Simulation summary

PBE run on ScInN2 (P4/nmm) finished: stiffness matrix element C13 = 122.6 GPa, stiffness matrix element C33 = 279.6 GPa, stiffness matrix element C44 = 130.7 GPa, ν_VRH = 0.238, speed of sound (longitudinal, polycrystalline) = 7.170 km s⁻¹, polycrystalline transverse sound velocity = 4.203 km s⁻¹
r2SCAN+D3(BJ) run on realgar (arsenic(II) sulfide) (P2_1/c), +5.4% shear strain between [010] and [001] finished: computed bandgap = 1.79 eV; vs experimental value: unstrained AsS (P21/c): band gap = 2.4 eV (single crystal, photoconductivity threshold)